Calculated properties

formula & symmetry & case & method & remark & highest optical phonon frequency at Γ [cm-1] & experiment \\
\hline
CoFe & Pm-3m, cubic & - & PBE & without LO-TO splitting & 260 & - \\
Ba2PSbTe6 & Fm-3m, cubic & - & MACE-MPA-0 (machine-learned potential) & without LO-TO splitting & 198 & - \\
zinc-blende CdS & - & at p = 3 GPa & PBE & without LO-TO splitting & 239 & CdS (F-43m): highest zone-centre phonon = 246 cm⁻¹ (film, 4.1 nm, 100 K, in situ resonant Raman) \\
PbZn3S4 & R3m & - & MACE-MPA-0 (machine-learned potential) & without LO-TO splitting & 316 & - \\
Pb2GeSn & R3m, rhombohedral & - & PBE & without LO-TO splitting & 182 & - \\
Ge3Si & P3m1 & - & GFN1-xTB (tight binding) & without LO-TO splitting & 324 & - \\
PbWO4 & I41/amd & - & PBE & without LO-TO splitting & 918 & PbWO4 (scheelite, I41/a): highest zone-centre phonon = 906 cm⁻¹ (300 K, Raman scattering) \\
rock-salt KF & - & under biaxial strain of +2.4% in the (001) plane & r²SCAN+D3(BJ) & without LO-TO splitting & 222 & unstrained KF (Fm-3m): highest zone-centre phonon = 185.8 cm⁻¹ \\
MnFe3 & Pm-3m, cubic & under biaxial strain of +1.5% in the (001) plane & PBEsol & doubtful; without LO-TO splitting & 202 & - \\
GaInAsBi & Pmm2, orthorhombic & - & PBEsol & without LO-TO splitting & 212 & - \\
WMoSe4 & P-6m2, hexagonal & - & rev-vdW-DF2 & without LO-TO splitting & 343 & - \\
HfSnTe4 & P-4m2, tetragonal & - & MACE-MPA-0 (machine-learned potential) & doubtful; without LO-TO splitting & 114 & - \\
InGaPAs & P-4m2 & -3.6% biaxial strain in the (110) plane & PBE & without LO-TO splitting & 338 & - \\
PtS2 & P-3m1, trigonal & under biaxial strain of +1% in the (0001) plane & LDA & without LO-TO splitting & 350 & PtS2 (P-3m1): highest zone-centre phonon = 343 cm⁻¹ (film, Raman) \\
monoclinic AlNbO4 & C2/m & -4.5% biaxial strain in the (001) plane, other dimensions held & SevenNet-l3i5 (machine-learned potential) & without LO-TO splitting & 980 & - \\
rock-salt HfC & - & under uniaxial strain of -2% in the [001] direction & PBE & without LO-TO splitting & 497 & - \\
orthorhombic perovskite KNbO3 & - & relaxed from orthorhombic Amm2 & PBE & without LO-TO splitting & 605 & highest zone-centre phonon = 600 cm⁻¹ (orthorhombic perovskite, ceramic, 300 K, Raman) \\
scheelite-type SrWO4 & - & under uniaxial strain of +1.2% in the [001] direction & PBEsol & without LO-TO splitting & 912 & unstrained SrWO4 (I41/a): highest zone-centre phonon = 921 cm⁻¹ (room-temperature Raman scattering) \\
MnFeCo2Ni4 & C2/m, monoclinic & - & PET-OMat-S (machine-learned potential) & without LO-TO splitting & 300 & - \\
hcp Zn & P6_3/mmc, hexagonal & - & PBEsol & without LO-TO splitting & 153 & highest zone-centre phonon = 4.57 THz (hcp, 80 K, Γ3+ mode) \\
cubic BaZrO3 & - & at p = 3 GPa & LDA & without LO-TO splitting & 547 & BaZrO3 (cubic perovskite, Pm-3m) at ambient pressure: highest zone-centre phonon = 516 cm⁻¹ (single crystal, infrared reflectivity with Kramers-Kronig analysis) \\
Ba2AgSb & Fm-3m, cubic & - & TPSS & without LO-TO splitting & 92 & - \\
ScZnAlO4 & R3m, rhombohedral & under biaxial strain of +1% in the (0001) plane & PET-OMAD-S (machine-learned potential) & without LO-TO splitting & 689 & - \\
Ga2PAs & P3m1, trigonal & under biaxial strain of -3% in the (10-10) plane & PET-OMat-S (machine-learned potential) & without LO-TO splitting & 357 & - \\